In experiments on unstrained SnO2 (P42/mnm), the density is 6.95 g/cm³ (298 K). In experiments on unstrained SnO2 (cassiterite, P42/mnm), a = 4.73, c = 3.18 Å.
Task: estimate the DFT-PBEsol result for rutile SnO2 [P42/mnm] (+2% equibiaxial strain in (001)).
Answer: lattice constant a 4.857 Å, lattice constant c 3.164 Å, density 6.705 g/cm³, mean distance to the nearest neighbour 2.066 Å, shortest distance from O to its first shell of neighbours 2.066 Å and longest distance from O to its first shell of neighbours 2.105 Å

Task: estimate the DFT-PBEsol result for MgZn2O3 [Cc].
Answer: volume 11.8 Å³/atom

Task: estimate the SevenNet-0+D3(BJ) (machine-learned potential) result for ordered In0.5Ga0.5S0.5Se0.5 [P-6m2] (uniaxially strained by -1% along [0001]).
Answer: energy relative to the unstrained cell 0.255 meV/atom and uniaxial stress, positive in tension -0.326 GPa

Experimentally, GaAlO3 (alloy, R-3c) has a band gap of 6.45 eV (film, XPS energy-loss onset).
Q: What does TPSS give for GaAlO3 [R3m]?
A: The computed band gap is 0.00 eV.

Q: What does PET-OMat-S (machine-learned potential) give for ordered Sc0.75In0.25N [R-3m]?
A: The bulk modulus is 184 GPa.

Task: estimate the PBE+U result for K2Ni3MnF12 [R-3m].
Answer: energy of formation -2.57 eV/atom

Task: estimate the DFT-PBEsol result for YGa2N3 [Immm].
Answer: lowest optical phonon at the zone centre (negative if imaginary) -253.4 cm⁻¹

Q: What does PET-OMat-S (machine-learned potential) give for IrCuAl4 [I422]?
A: The volume is 15.5 Å³/atom.

Q: What does DFT-PBEsol give for ordered In0.75Ga0.25N [P63mc]?
A: The volume is 14.4 Å³/atom.

Q: What does PET-MAD-S 1.6 (machine-learned potential) give for Sn3N4 [I-43d]?
A: The energy of formation is 0.21 eV/atom.

Q: What does r2SCAN+rVV10 give for a sheet of MoTe2 (remark: without LO-TO splitting)?
A: The top optical phonon is 294 cm-1.

Q: What does DFT (LDA) give for Pt2Mo-type VNi2?
A: The density of states within about 0.2 eV of the Fermi level is 0.811 states/eV per atom and the mean Fermi velocity is 3.670 10⁵ m/s.

Task: estimate the PET-OMat-S (machine-learned potential) result for Sr2GaTaN4 [P4mm].
Answer: volume 15.4 Å³/atom

Q: What does DFT-PBEsol give for ZnGa2GeO6 [P-6m2]?
A: The energy of formation is -1.58 eV/atom.

Q: What does DFT-PBEsol give for Sc2PtCdZn2 [Amm2]?
A: The lattice constant a is 8.708 Å, the lattice constant b is 5.335 Å, the lattice constant c is 8.935 Å, the density is 8.451 g/cm³, the mean distance to the nearest neighbour is 2.683 Å and the shortest distance from Zn to its first shell of neighbours is 2.556 Å.

Q: What does EAM (force field) give for Ta2W3 [Fmmm] (uniaxially strained by -1% along [100])?
A: The volume is 16.6 Å³/atom.

As measured, unstrained Ag2Se (P212121) has a band gap of 0.08 eV (293 K).
Q: What does LDA (VWN) give for Ag2Se [I4/mmm] (-1% equibiaxial strain in (001))?
A: The computed band gap is 0.00 eV.

Q: What does DFT-PBEsol give for baddeleyite-type HfO2 (-0.75% equibiaxial strain in (001))?
A: The longest distance from Hf to its first shell of neighbours is 2.224 Å and the strain normal to the (001) plane is 0.717 %.

Task: estimate the GFN1-xTB (tight binding) result for InGa4AlP6 [R3].
Answer: shear modulus (Hill average) 36.44 GPa, Young's modulus (Hill average) 93.42 GPa, elastic constant C11 124.3 GPa, elastic constant C12 50.23 GPa, elastic constant C13 36.70 GPa and elastic constant C33 146.4 GPa

Task: estimate the DFT-PBE result for ordered Sn0.25Si0.75 [R3m].
Answer: bulk modulus 68 GPa

As measured, unstrained Sr2PdO3 (Immm) has a volume of 15.05 Å³/atom (diffraction).
Q: What does DFT-PBE give for Sr2PdO3 [Immm] (+3.6% equibiaxial strain in (001))?
A: The volume is 16.4 Å³/atom.

Task: estimate the DFT-r2SCAN result for La2TiCoO6 [Fm-3m] (under 16 GPa).
Answer: computed band gap 0.00 eV

Task: estimate the PBE+D3(BJ) result for VSnS4 [P2/m] (uniaxially strained by +0.8% along [001]).
Answer: longest distance from V to its first shell of neighbours 2.392 Å and mean transverse strain -0.249 %

Task: estimate the HSE06@PBE result for SnZnS2 [R3m].
Answer: computed smallest direct gap 1.611 eV

Q: What does r2SCAN+D3(BJ) give for ordered In0.5Ga0.5Se [R3m] (remark: without LO-TO splitting)?
A: The top optical phonon is 269 cm-1.

Task: estimate the rev-vdW-DF2 result for WReSe4 [P-6m2].
Answer: net moment 0.07 μB/atom

Q: What does RPBE give for RbPb2PBr2 [P-6m2] (-1% biaxial strain in the (0001) plane)?
A: The lowest optical phonon at the zone centre (negative if imaginary) is 32.95 cm⁻¹.

As measured, Rb2TiCl6 (Fm-3m) has a formation enthalpy of -1767 kJ/mol.
Task: estimate the DFT-PBE result for vacancy-ordered double perovskite Rb2TiCl6 [Fm-3m] (remark: doubtful: it includes the strain energy of another functional's geometry).
Answer: energy of formation -1.86 eV/atom

Q: What does DFT-PBE give for RuCo2Cu [Imm2] (uniaxially strained by -4.5% along [010])?
A: The net moment is 0.68 μB/atom.

As measured, GaP (F-43m) has an electronic permittivity of 9.11 (cubic) and a refractive index of 3.37 (sphalerite).
Q: What does PBE+D3(BJ) give for GaP?
A: The mean electronic relative permittivity is 10.40, the long-wavelength refractive index (mean over directions) is 3.225 and the birefringence (extraordinary less ordinary index) is 0.000.

In experiments on Au0.5Pt0.5 (alloy), the band gap is 0 eV (metallic, no gap).
Task: estimate the PBEsol+SOC result for PtAu [P4/mmm].
Answer: computed band gap 0.00 eV

Q: What does RPBE give for ordered In0.5Ga0.5S0.5Te0.5 [Pmn21] (uniaxially strained by +1.5% along [100])?
A: The hole mass (harmonic mean over directions) is 0.365 m_e.